First-principles data

Within LDA, hexagonal gallium phosphide (P6₃mc) (at 10 GPa) is found to have a lattice constant a of 3.685 Å, a lattice constant c of 6.094 Å, a density of 4.666 g/cm³, a mean distance to the nearest neighbour of 2.264 Å and a mean distance from the Ga site to its 4 nearest neighbours of 2.266 Å. In experiments on GaP (F-43m) at ambient pressure, the density is 4.13 g/cm³ (theoretical density). In experiments on GaP (P63mc), a = 3.839, c = 6.34 Å (nanostructure, powder X-ray diffraction).

Within r2SCAN, trigonal Zr₈Mo₄CN₃ (P3̄m1) (at 4 GPa) is found to have a lattice constant a of 3.166 Å, a lattice constant c of 28.98 Å, a density of 7.709 g/cm³, a mean distance to the nearest neighbour of 2.432 Å, a shortest distance from Zr to its first shell of neighbours of 2.266 Å and a longest distance from Zr to its first shell of neighbours of 2.279 Å.

monoclinic In₂TeSe (Cm) was studied in PBE+D3(BJ), where its lattice constant a equals 21.74 Å, its lattice constant b equals 4.188 Å, its lattice constant c equals 8.802 Å, its density equals 5.639 g/cm³ and its mean distance to the nearest neighbour equals 2.756 Å.

hexagonal LiC₁₂ (P6/mmm) was studied in PBE+D3(BJ), where its lattice constant a equals 4.289 Å, its lattice constant c equals 6.983 Å, its density equals 2.255 g/cm³, its mean distance to the nearest neighbour equals 1.499 Å, its shortest distance from Li to its first shell of neighbours equals 2.339 Å and its longest distance from Li to its first shell of neighbours equals 2.339 Å. In experiments on it, a = 4.288, c = 7.066 Å.

Within PBE, orthorhombic Re₃B (Cmcm) is found to have a lattice constant a of 2.902 Å, a lattice constant b of 9.390 Å, a lattice constant c of 7.336 Å, a density of 18.92 g/cm³, a mean distance to the nearest neighbour of 2.234 Å and a shortest distance from Re to its first shell of neighbours of 2.219 Å. As measured, it has a = 2.89, b = 9.313, c = 7.258 Å (diffraction, on the paper's own axes) and a density of 19.66 g/cm³ (X-ray density).

cubic K₂NaGdCl₆ (Fm3̄m) was studied in PBE+U, where its lattice constant a equals 10.79 Å.

Within r2SCAN, KBiRu2O6 (Imm2) (-4.5% uniaxial strain along [001]) is found to have a lattice constant a of 5.690 Å, a lattice constant b of 7.831 Å, a lattice constant c of 5.380 Å, a density of 7.567 g/cm³, a mean distance to the nearest neighbour of 2.066 Å and a shortest distance from K to its first shell of neighbours of 2.452 Å.

Within PBEsol, trigonal IrCo₂ (P3̄m1) (remark: not the ground state) is found to have a lattice constant a of 2.596 Å, a lattice constant c of 6.134 Å, a density of 14.38 g/cm³, a mean distance to the nearest neighbour of 2.474 Å, a shortest distance from Ir to its first shell of neighbours of 2.596 Å and a longest distance from Ir to its first shell of neighbours of 2.597 Å.

monoclinic RhMnS₄ (P2₁/c) was studied in PBEsol, where its lattice constant a equals 5.485 Å, its lattice constant b equals 5.481 Å, its lattice constant c equals 5.485 Å, its density equals 5.762 g/cm³, its mean distance to the nearest neighbour equals 2.232 Å and its β of the conventional cell equals 90.42 °.

Within PBEsol, monoclinic Au₃In₂Sn (C2/m) is found to have a lattice constant a of 8.234 Å, a lattice constant b of 5.346 Å, a lattice constant c of 6.153 Å, a density of 12.47 g/cm³, a mean distance to the nearest neighbour of 2.736 Å and a β of the conventional cell of 112.5 °.

Within PBE, orthorhombic Ge₃Si₃N₈ (Imm2) is found to have a lattice constant a of 5.679 Å, a lattice constant b of 5.703 Å, a lattice constant c of 8.052 Å, a density of 5.275 g/cm³, a mean distance to the nearest neighbour of 1.869 Å and a shortest distance from Ge to its first shell of neighbours of 1.869 Å.

cubic barium selenate (F4̄3m) was studied in PBEsol, where its lattice constant a equals 7.582 Å, its density equals 4.272 g/cm³, its mean distance to the nearest neighbour equals 1.907 Å, its shortest distance from Ba to its first shell of neighbours equals 3.140 Å and its longest distance from Ba to its first shell of neighbours equals 3.140 Å.

Within r2SCAN, B2 CoAl (Pm-3m) (at 2.5 GPa) is found to have a lattice constant a of 2.810 Å, a density of 6.431 g/cm³, a mean distance to the nearest neighbour of 2.433 Å, a shortest distance from Al to its first shell of neighbours of 2.433 Å, a longest distance from Al to its first shell of neighbours of 2.433 Å and a change in volume of -1.211 %. In experiments on CoAl (β, cP2, Pm-3m) at ambient pressure, a = 2.87 Å. In experiments on CoAl (Pm-3m) at ambient pressure, the density is 6.07 g/cm³ (pycnometric).

tetragonal CaZrO₂I₂ (P4mm) (at 1 GPa) was studied in PBE+D3(BJ), where its lattice constant a equals 3.792 Å, its lattice constant c equals 8.909 Å, its density equals 5.406 g/cm³, its mean distance to the nearest neighbour equals 2.513 Å, its shortest distance from Ca to its first shell of neighbours equals 2.353 Å and its longest distance from Ca to its first shell of neighbours equals 2.353 Å.

Within PBE, orthorhombic HfPtSi₂ (Pmn2₁) (+1.5% biaxial strain in the (100) plane) is found to have a lattice constant a of 4.038 Å, a lattice constant b of 5.856 Å, a lattice constant c of 5.372 Å, a density of 11.23 g/cm³, a mean distance to the nearest neighbour of 2.588 Å and a shortest distance from Si to its first shell of neighbours of 2.531 Å.

A 2D slab of InGaSSe was studied in PBE, where its lattice constant a equals 3.846 Å, its mean distance to the nearest neighbour equals 2.530 Å, its height between the outermost atoms equals 5.046 Å, its shortest distance from S to its first shell of neighbours equals 2.438 Å and its longest distance from S to its first shell of neighbours equals 2.438 Å.